CaTiNiAs2 (space group I-4m2) by DFT (PBEsol) (remark: without LO-TO splitting) → maximum zone-center phonon frequency (no LO-TO splitting) 327 cm-1
MnIr2 (space group Cmmm), +3.6% uniaxial strain along [010], other dimensions held by DFT (r2SCAN) (remark: without LO-TO splitting) → maximum zone-center phonon frequency (no LO-TO splitting) 230 cm-1
Ge4C (space group R3m), +2% biaxial strain in the (0001) plane by DFT (PBEsol) (remark: without LO-TO splitting) → maximum zone-center phonon frequency (no LO-TO splitting) 630 cm-1
Heusler NbRu2Ga (space group Fm-3m) by DFT (PBEsol) (remark: without LO-TO splitting) → maximum zone-center phonon frequency (no LO-TO splitting) 238 cm-1
La3AuCu2 (space group P4/mmm) by DFT (PBEsol) (remark: without LO-TO splitting) → maximum zone-center phonon frequency (no LO-TO splitting) 111 cm-1
In4GaP2Sb3 (space group R3m) by N12 (remark: without LO-TO splitting) → maximum zone-center phonon frequency (no LO-TO splitting) 313 cm-1
MgLu2GeO6 (space group R3), +2.4% biaxial strain in the (0001) plane by DFT (r2SCAN) (remark: without LO-TO splitting) → maximum zone-center phonon frequency (no LO-TO splitting) 657 cm-1
Ni2CuPb (space group I4/mmm) by hybrid DFT (HSE06) (remark: without LO-TO splitting) → maximum zone-center phonon frequency (no LO-TO splitting) 209 cm-1
SrCaHf2O6 (space group Imm2) by MACE-MPA-0 (machine-learned potential) (remark: without LO-TO splitting) → maximum zone-center phonon frequency (no LO-TO splitting) 776 cm-1
Ga (gallium) (space group Cmcm), at 12 GPa by DFT (PBEsol) (remark: without LO-TO splitting) → maximum zone-center phonon frequency (no LO-TO splitting) 243 cm-1; vs experiment: Ga (Cmce) at ambient pressure: highest zone-centre phonon 246 cm⁻¹ (Raman scattering)
Na2RuClBr5 (space group I4mm) by DFT (PBEsol) (remark: without LO-TO splitting) → maximum zone-center phonon frequency (no LO-TO splitting) 318 cm-1
HfMoB2 (space group Amm2) by PET-OMAD-S (machine-learned potential) (remark: without LO-TO splitting) → maximum zone-center phonon frequency (no LO-TO splitting) 622 cm-1
FeNi2Se4 (space group C2/m) by DFT (r2SCAN) (remark: doubtful; without LO-TO splitting) → maximum zone-center phonon frequency (no LO-TO splitting) 229 cm-1
Mg2Y3Sc (space group P4/mmm), -1.5% uniaxial strain along [100] by DFT (PBEsol) (remark: without LO-TO splitting) → maximum zone-center phonon frequency (no LO-TO splitting) 228 cm-1
In2SbBi (space group I-42d) by PET-OMAD-S (machine-learned potential) (remark: without LO-TO splitting) → maximum zone-center phonon frequency (no LO-TO splitting) 171 cm-1
CdN6 (space group C2), at 5 GPa by DFT (r2SCAN) (remark: without LO-TO splitting) → maximum zone-center phonon frequency (no LO-TO splitting) 2192 cm-1
SbI3Br2Cl6 (space group P-1) by HSE06+D3(BJ) (remark: without LO-TO splitting) → maximum zone-center phonon frequency (no LO-TO splitting) 370 cm-1
HgBiOSe (space group C2) by DFT (r2SCAN) (remark: without LO-TO splitting) → maximum zone-center phonon frequency (no LO-TO splitting) 461 cm-1
HfIrCuIn (space group F-43m) by hybrid DFT (HSE06) (remark: without LO-TO splitting) → maximum zone-center phonon frequency (no LO-TO splitting) 160 cm-1
TiV2Sb (space group Ama2) by DFT (PBEsol) (remark: without LO-TO splitting) → maximum zone-center phonon frequency (no LO-TO splitting) 272 cm-1
N2S3O (space group Cc), at 8 GPa by r2SCAN+D3(BJ) (remark: without LO-TO splitting) → maximum zone-center phonon frequency (no LO-TO splitting) 1081 cm-1
PdAl2 (space group Fm-3m), +3.6% biaxial strain in the (001) plane by optPBE-vdW (remark: without LO-TO splitting) → maximum zone-center phonon frequency (no LO-TO splitting) 299 cm-1
Ta4Mo5 (space group P-3m1) by DFT (PBEsol) (remark: without LO-TO splitting) → maximum zone-center phonon frequency (no LO-TO splitting) 239 cm-1
YLu2ScO6 (space group P1) by DFT (r2SCAN) (remark: without LO-TO splitting) → maximum zone-center phonon frequency (no LO-TO splitting) 652 cm-1
YSc5Al4 (space group P4/mmm) by DFT (PBEsol) (remark: without LO-TO splitting) → maximum zone-center phonon frequency (no LO-TO splitting) 289 cm-1
NiPdIn4 (space group P4/mmm) by PET-OMat-S (machine-learned potential) (remark: without LO-TO splitting) → maximum zone-center phonon frequency (no LO-TO splitting) 171 cm-1
Cu2MgSnS2Se2 (space group C2) by SevenNet-l3i5 (machine-learned potential) (remark: without LO-TO splitting) → maximum zone-center phonon frequency (no LO-TO splitting) 328 cm-1
GaAl3P2As2 (space group Pmm2), at 4.5 GPa by DFT (PBEsol) (remark: without LO-TO splitting) → maximum zone-center phonon frequency (no LO-TO splitting) 460 cm-1
AlTaO4 (aluminium tantalate) (space group C2/m) by DFT (r2SCAN) (remark: without LO-TO splitting) → maximum zone-center phonon frequency (no LO-TO splitting) 954 cm-1
Hg4ZnSe2Te3 (space group R3m), -3% biaxial strain in the (11-20) plane by PET-OMat-S+D3(BJ) (machine-learned potential) (remark: without LO-TO splitting) → maximum zone-center phonon frequency (no LO-TO splitting) 188 cm-1
RaMgPH (space group P3m1), +1% biaxial strain in the (0001) plane by DFT (r2SCAN) (remark: without LO-TO splitting) → maximum zone-center phonon frequency (no LO-TO splitting) 1027 cm-1
MnAlGe (manganese aluminum germanide) (space group I4mm), on the lattice of MnAlSi by DFT (r2SCAN) (remark: without LO-TO splitting) → maximum zone-center phonon frequency (no LO-TO splitting) 445 cm-1